First-principles data

Crystal	Symmetry	Case	Functional	Remark	Result	measured
Ge6Si9Sb	C2/m, no. 12	far configuration	GFN1-xTB (tight binding)	-	theoretical energy of the lowest unoccupied state relative to the highest occupied state 0.000 eV	-
SrMnZrN3	P21/m	-	r2SCAN	doubtful	Voigt–Reuss–Hill shear modulus 54.42 GPa; aggregate Young's modulus Y (VRH) 137.3 GPa; Voigt-Reuss-Hill Poisson ratio ν_VRH 0.261; longitudinal acoustic velocity (polycrystalline average) 5.738 km/s; transverse acoustic velocity vT in polycrystalline form 3.261 km/s; Debye characteristic temperature from elastic data 438.5 K	-
zinc monoselenide	R3m, no. 160	(11-20) facet, 4.0 Å thin film	HSE06	-	E_vac − E_CBM 2.96 eV	ZnSe (F-43m): electron affinity = 3.9 eV
2H-barium nickel trioxide	-	substitutional Ir on the Ni site, substituted fraction x = 1/6	HSE06	-	theoretical maximum gap around the Fermi energy 1.822 eV; theoretical energy of the lowest unoccupied state relative to the highest occupied state 1.822 eV; total magnetic moment per cell 1 μ_B; largest atomic spin magnetic moment 0.723 μ_B	-
CoPtNi2Si5	P3m1, no. 156	substitutional Ge on the Si site (site 5 of 5), substituted fraction x = 1/20	r2SCAN+SOC	-	density of states N(E) averaged over approximately EF ± 0.4 eV 0.364 states/eV per atom	-
Na5HCl4	R-3m, no. 166	-	PBEsol	without LO-TO splitting	highest-frequency Γ mode without LO–TO splitting 704 cm-1	-
ScAlN2	P4/nmm, no. 129	(101) facet, 11.5 Å thin film	PBEsol	-	E_vac − E_CBM 2.89 eV	-
Cu3NbSe3Te	R3m	neutral Te vacancy, 32-atom cell, from the pure elements	TM	doubtful: it includes the strain energy of another functional's geometry	E_f 3.79 eV	-
KInP	P-1, no. 2	-	r2SCAN	-	mh* (harmonic average over directions) 1.011 m_e	-
K2ScInO4	P2/m, no. 10	substitutional S on the O site (next to 2 In and 1 Sc), substituted fraction x = 1/16	HSE06	-	theoretical maximum gap around the Fermi energy 4.173 eV; theoretical energy of the lowest unoccupied state relative to the highest occupied state 4.173 eV	-
disodium hexafluorotitanate	P-31m, no. 162	neutral Na-site vacancy, supercell size: 27 atoms	optB86b-vdW	-	total magnetic moment per cell 1 μ_B; largest atomic spin magnetic moment 0.150 μ_B	-
HfTiNbMn3	I4/mmm, no. 139	-	BEEF-vdW	doubtful	formation energy referenced to the P4/mmm phases of Ti2NbMn3 and Hf2NbMn3 11.82 meV/atom	-
Ba2LiAgHfS5	P-1, no. 2	-	mBEEF	doubtful: it includes the strain energy of another functional's geometry	ΔHf -1.73 eV atom⁻¹	-
Ba2Ag6As5	I4/mmm, no. 139	-	r2SCAN	-	volume per atom 22.8 Å^3/atom	-
PdSn4	P4/nbm	-	HSE06	doubtful: it includes the strain energy of another functional's geometry	ΔHf -0.23 eV atom⁻¹	PdSn4 (Ccce): formation enthalpy = -135 kJ/mol
Si6CGe5	C222, no. 21	neutral Ge-site vacancy (site 2 of 3), 24-atom supercell, referenced to the pure elements	MACE-MPA-0 (machine-learned potential)	-	E_f 2.12 eV	-